DFT results

## cubic zinc telluride(110) surface (F4̄3m, cubic), 8.7 Å film
PBE results
surface formation energy: 0.2 J m⁻²
experimental value: surface energy 0.56 J/m² ((110) face, fracture energy, fracture experiments)

## A15 Zr3Sn (Pm-3n), Ge substituting for Sn, 1 in 8
r2SCAN results
substitution energy: 0.1 eV

## rhombohedral BrPPt₂ (R3m, rhombohedral), two-dimensional (2D) nanosheet, 3 layers
PBE+rVV10L results
remark: doubtful
ionization potential (IP): 5.5 eV

## tetragonal Co₃NiSi₈ (I4/mmm, tetragonal), neutral carbon in an interstitial position, 24-atom cell, from the pure elements
PBE results
formation energy: 3.6 eV

## HgMg3S3Se (P3m1), (11-20) surface, 6.2 Å film
WC results
calculated VBM–CBM gap: 2.3 eV

## cubic In₃La (Pm3̄m, cubic)
PBE+D3(BJ) results
calculated VBM–CBM gap: 0.0 eV
experimental value: band gap 0 eV (a metal, no gap)

## α-cristobalite silica(001) surface, 5.3 Å film
PBEsol results
average nearest-neighbor distance ⟨dNN⟩: 1.571 Å
slab thickness between the outermost nuclei: 3.689 Å
shortest interatomic distance: 1.524 Å

## cubic Hf₂Mn (Fd3̄m, cubic), magnesium substitutional on manganese, 1 in 8
PBEsol results
electronic density of states near the Fermi level (within about 0.4 eV): 0.985 states/eV per atom

## trigonal CMoTi (P3m1, trigonal)
PET-OMAD-S (machine-learned potential) results
K0: 209 GPa

## L12 Ni3Fe (Pm-3m), (111) surface, 10.2 Å film
WC results
electronic density of states near the Fermi level (within about 0.2 eV): 0.857 states/eV per atom
spin polarization near the Fermi level: -62.42 %
maximum local spin moment: 2.967 μ_B

## Li2ReCl6 (R-3), sheet, 1 layer
PBE+D3(BJ) results
maximum local spin moment: 2.206 μ_B

## tetragonal Ag₂CoCu₄Rh (P4/nmm, tetragonal)
r2SCAN results
electronic density of states near the Fermi level (within about 0.4 eV): 0.456 states/eV per atom
spin polarization near the Fermi level: -13.83 %
maximum local spin moment: 1.878 μ_B